According to PBE+rVV10L, CdMnSSe (R3m) has a net moment of 0.0 μB per atom.

At the DFT (LDA) level, CaMnO₂ (I4₁/amd) shows a net moment of 0.0 μB per atom.

As measured, unstrained YCo5 (CaCu5 type, P6/mmm) has a saturation moment per atom of 1.39 μB (4.2 K). According to DFT-PBEsol, YCo5 (P6/mmm) (-0.5% biaxial strain in the (0001) plane) has a net moment of 1.1 μB per atom.

At the DFT-r2SCAN level, CrFePt2 (Pmmm) shows a net moment of 0.0 μB per atom.

According to DFT-r2SCAN, Na₁₄Co₂O₉ (P3̄) has a net moment of 0.2 μB per atom.

According to DFT-PBE, CuFeTa2O7 (C2) has a net moment of 0.4 μB per atom.

At the DFT-PBE level, MnFePtNi (Pmm2) ((010)-plane biaxial strain: +1%) (remark: doubtful) shows a net moment of 0.0 μB per atom.

At the revPBE level, Mn₆PbGaC₂ (P4/mmm) shows a net moment of 0.9 μB per atom.

According to RPBE, MnFeCoPd (Pmm2) (lattice fixed to that of MnFeCoNi) has a net moment of 0.0 μB per atom.

According to DFT-r2SCAN, Mn₅NiSnGe (Amm2) has a net moment of 1.9 μB per atom.

At the DFT-PBE level, Fe6CoPt5 (P4/mmm) shows a net moment of 1.7 μB per atom.

According to DFT-r2SCAN, BaLu2V2O7 (Imm2) has a net moment of 0.3 μB per atom.

At the DFT-PBEsol level, FePdCo₂ (I4/mmm) shows a net moment of 1.6 μB per atom.

According to PW91, FeCoB₂ (I4̄m2) has a net moment of 0.4 μB per atom.

At the DFT-r2SCAN level, CsFe₂F₅ (C2/c) shows a net moment of 0.0 μB per atom.

According to rVV10, ReAg2Cl6 (R-3) (remark: not the ground state) has a net moment of 0.3 μB per atom.

At the PBE+U level, Gd2Zn6Ge3 (P-62m) shows a net moment of 0.0 μB per atom.

At the HSEsol level, EuSrAsI (R3m) (+6.75% shear deformation between [11̄00] and [0001]) shows a net moment of 1.7 μB per atom.

As measured, MnCoNiAl (alloy, Pm-3m) has a saturation moment per atom of 1.175 μB (5 K, magnetisation isotherm to 50 kOe). At the DFT-PBEsol level, MnCoNiAl (P4mm) shows a net moment of 1.1 μB per atom.

According to DFT-r2SCAN, Rb₄Co₃ZnF₁₂ (Cmmm) has a net moment of 0.1 μB per atom.

At the DFT-PBE level, BaSrV2O6 (P-6m2) (on the lattice of BaSrMn2O6) shows a net moment of 0.1 μB per atom.

Experimentally, unstrained Fe0.625Ni0.375 (alloy) has a saturation moment per atom of 1.914 μB (2 K, mean moment, mainly fcc). At the DFT (LDA) level, Fe₅Ni₃ (Cmmm) ((100)-plane biaxial strain: -2.4%) shows a net moment of 1.0 μB per atom.

According to optB88-vdW, HfNbTi₂O₈ (Cmm2) (under an applied pressure of 10 GPa) has a net moment of 0.1 μB per atom.

At the DFT-PBE level, GdV2Ge2 (I4/mmm) shows a net moment of 1.4 μB per atom.